DFT results

At the DFT (r2SCAN) level, CsNpAgS3 (Cmcm) (+3.6% biaxial strain in the (001) plane) shows a net moment of 0.50 μB per atom.
According to hybrid DFT (HSE06), CoIrZr₂ (R3̄m) has a net moment of 0.00 μB per atom.
According to hybrid DFT (HSE06), Au₅Cr₃ (Cmmm) (P = 2 GPa) (remark: not the ground state) has a net moment of 1.71 μB per atom.
According to DFT (PBEsol), MnHf₄ (Ibam) (biaxially strained by +0.5% in the (001) plane) has a net moment of 0.13 μB per atom.
According to DD-PBE0, CrCdKBr₆ (P312) (+1% (0001) biaxial strain, out-of-plane dimension fixed) has a net moment of 0.33 μB per atom.
According to HSEsol, CrAs₂Se₆ (R3) (biaxially strained by +1.6% in the (0001) plane) has a net moment of 0.22 μB per atom.
According to hybrid DFT (HSE06), TbPtBi (F-43m) (on the lattice of TbPtSb) has a net moment of 2.00 μB per atom.
At the TM level, Ni₇Si (Fm3̄m) shows a net moment of 0.37 μB per atom.
At the AM05 level, BaRhBiO6 (P312) shows a net moment of 0.23 μB per atom.
According to hybrid DFT (HSE06), Ti₂Ca₂As₂OCl₂ (I4/mmm) (biaxially strained by +0.75% in the (001) plane) has a net moment of 0.21 μB per atom.
According to DFT (PBEsol), HfMnIr2Co2Ga2 (P-4m2) has a net moment of 0.63 μB per atom.
According to DFT (PBEsol), BiOsSr₂O₆ (R3̄) has a net moment of 0.30 μB per atom.
According to BEEF-vdW, AlCoRuW (Pmmm) has a net moment of 0.42 μB per atom.
According to PBEsol+SOC, URhAl (P-62m) (+2.25% uniaxial strain along [0001]) has a net moment of 0.49 μB per atom. In experiments on unstrained URhAl (P-62m), the saturation moment per atom is 0.35 μB (single crystal, 2 K, SQUID magnetometry).
At the DFT (r2SCAN) level, IrMnMoGe (F4̄3m) (+1% uniaxial deformation along [001]) (remark: doubtful) shows a net moment of 0.52 μB per atom.
According to LAK, BiFe₂NaO₆ (R3) (ferromagnetic order) has a net moment of 0.80 μB per atom.
At the HISS level, CuNi₄Pt₃ (I4/mmm) (P = 10 GPa) shows a net moment of 0.51 μB per atom.
At the DFT (r2SCAN) level, Ga₃Cr₇ (C2/m) (+4.5% strain along [010], no Poisson relaxation) (remark: doubtful) shows a net moment of 1.01 μB per atom.
According to OFR2, Co₇Mn (Fm3̄m) (P = 9 GPa) has a net moment of 1.57 μB per atom.
According to SOGGA, V₅MgO₁₂ (C2) has a net moment of 0.17 μB per atom.
According to DFT (r2SCAN), Pb₂Co₂Ba (I4/mmm) has a net moment of 0.58 μB per atom.
According to DFT (r2SCAN), NiPt₂Rh₃Fe₂ (Pmm2) has a net moment of 1.25 μB per atom.
At the SCAN level, wolframite-type manganese tungstate shows a net moment of 0.83 μB per atom.
According to HSE12, ordered Cs₁.₅Rb₀.₅IrClBr₅ (Pmm2) (P = 8 GPa) (remark: doubtful: the run may have ended in a false, metastable or unconverged electronic or spin state) has a net moment of 0.00 μB per atom.
At the HISS level, Al₃Cu₈CoTi₄ (P4/mmm) (biaxially strained by +0.8% in the (001) plane) (remark: doubtful: the cells may be in different spin or electronic states, so their differences needn't come from the stated change) shows a net moment of 0.42 μB per atom.
According to SCAN, Mn2W7 (P-3m1) has a net moment of 0.48 μB per atom.
At the DFT (PBEsol) level, ZnAg₂FeO₄ (P2/m) (120-degree spiral spin configuration) shows a net moment of 0.00 μB per atom.
According to r2SCAN+D4, C₂CuN₂Se₂ (C2/m) (P = 2 GPa) (remark: doubtful) has a net moment of 0.00 μB per atom.
At the GAM level, MnBa₂P₂O₈ (C2/m) shows a net moment of 0.38 μB per atom.
At the DFT (PBEsol) level, Ti2WMn3 (P4/mmm) shows a net moment of 0.08 μB per atom.
According to hybrid DFT (HSE06), Ir₇Ni₂Fe₂Mn (Cmm2) has a net moment of 1.18 μB per atom.
At the WC level, Al₄PtNiCo₁₀ (Imm2) shows a net moment of 0.80 μB per atom.